r2SCAN meta-GGA gives metallic lead [No. 141] an average volume per atom of 32 Å3/atom. In experiments on Pb (Fm-3m), the volume is 30.33 Å³/atom (diffraction).
TPSS gives HfV2IrO8 [No. 12] an average DOS within approximately ±0.4 eV of the Fermi level of 0.402 states/eV per atom, a spin polarization near E_F of 61.48 % and a maximum site-projected spin moment of 0.620 μ_B.
DFT (PBE) predicts that ZrTiSi2O8 [No. 1] has an a of 5.679 Å, a b lattice parameter of 5.679 Å, a lattice constant c of 9.347 Å, a crystallographic density D_x of 2.056 g cm⁻³ and an average nearest-neighbor distance ⟨d_NN⟩ of 1.686 Å.
PBE+D3(BJ) gives NbWSSe3 [No. 156] (-1% equibiaxial strain in (0001)) an average DOS within approximately ±0.2 eV of the Fermi level of 0.469 states/eV per atom, an energy relative to the unstrained structure of 2.999 meV/atom and an average in-plane stress (tensile positive) of -2.301 GPa.
DFT-LDA predicts that Y3Al2 [No. 136] (-1.2% uniaxial strain parallel to [001]) has an average DOS within approximately ±0.4 eV of the Fermi level of 1.171 states/eV per atom, an energy relative to the unstrained structure of 0.949 meV/atom and a tension-positive uniaxial stress of -1.006 GPa.
SevenNet-0 (machine-learned potential) predicts that FeBiCl [No. 31] (remark: doubtful: it relaxed to a cell whose proportions differ from the given one's by over 8%) has a bulk modulus K of 24 GPa.
HSE06@PBE predicts that a 2D sheet of palladium ditelluride has a calculated E_gap of 1.9 eV.
DFT-LDA predicts that zirconium orthosilicate [No. 65] has a calculated minimum direct band gap of 1.247 eV.
DFT (PBE) gives a 2D sheet of PbBrI (remark: without LO-TO splitting) a top zone-centre optical mode of 124 cm^-1.
HSE06 hybrid DFT predicts that aluminium tantalate [No. 60] (+1% equibiaxial strain in (001)) has a calculated E_gap of 4.9 eV.
DFT (PBE) gives NaBeAs [P63/mmc] an a of 3.834 Å, a lattice constant c of 9.015 Å, a crystallographic density D_x of 3.095 g cm⁻³ and an average nearest-neighbor distance ⟨d_NN⟩ of 2.529 Å. When it is measured, a = 3.82, c = 8.948 Å (diffraction) and the density is 3.16 g/cm³ (Ni2In type, directly measured density).
DFT (PBE) gives MnP-type PtGe [Pnma] a maximum first-shell Pt–neighbour separation r_max of 3.028 Å.
EAM (force field) predicts that Fe2Co3Pt3 [No. 115] (-1.2% uniaxial strain parallel to [001]) has an energy relative to the unstrained structure of 0.364 meV/atom and a tension-positive uniaxial stress of -0.754 GPa.
GFN1-xTB (tight binding) gives GeSi3C3Sn [No. 25] a lowest ω_opt(Γ) (< 0 if imaginary) of 100.3 cm^-1.
PBEsol+U gives Rb2MnTe2 [No. 72] (under an applied pressure of 2 GPa) a net magnetization of 1.0 μ_B/atom.
DFT (PBEsol) gives SrPbZr2O6 [No. 121] (under biaxial strain of +3% in the (001) plane, other dimensions fixed) (remark: without LO-TO splitting) a top zone-centre optical mode of 748 cm^-1.
GW (G0W0 from PBE) gives lithium hydroxide [No. 63] a calculated minimum direct band gap of 6.877 eV.
GFN1-xTB (tight binding) gives ordered Sn0.2Si0.8C [No. 156] (under +3.38% shear between [1-100] and [11-20]) a calculated minimum direct band gap of 2.463 eV.
DFT (PBE) predicts that HfTa5N6 [No. 187] has an average DOS within approximately ±0.4 eV of the Fermi level of 0.202 states/eV per atom.
AM05 predicts that MoTe2 [Pa-3] has an average volume per atom of 25 Å3/atom. When MoTe2 (P63/mmc) is measured, the volume is 24.96 Å³/atom (diffraction).
DFT-LDA gives HfTi3Si2Ge2 [Pm] (-1% uniaxial strain along [100]) an average DOS within approximately ±0.2 eV of the Fermi level of 0.288 states/eV per atom.
DFT (PBE) predicts that CaZnNI [No. 160] has an average volume per atom of 20 Å3/atom.
DFT (PBEsol) gives Li8HfO6 [No. 148] (under biaxial strain of +1.6% in the (0001) plane, other dimensions fixed) an average nearest-neighbor distance ⟨d_NN⟩ of 1.951 Å, a minimum first-shell coordination distance d_min of O of 1.906 Å and a maximum first-shell O–neighbour separation r_max of 2.440 Å.
HSEsol predicts that a 2D sheet of ordered Sn0.5Ge0.5O (uniaxial Δa/a_0 = -1.2%, with a the shortest lattice vector) has an electron affinity χ of 2.3 eV.